compound & functional & mean atomic volume [Å3/atom] & experiment \\
\hline
vacancy-ordered double perovskite cesium hexachlorotitanate & DFT (PBEsol) & 29.3 & volume 29.64 Å³/atom (diffraction) \\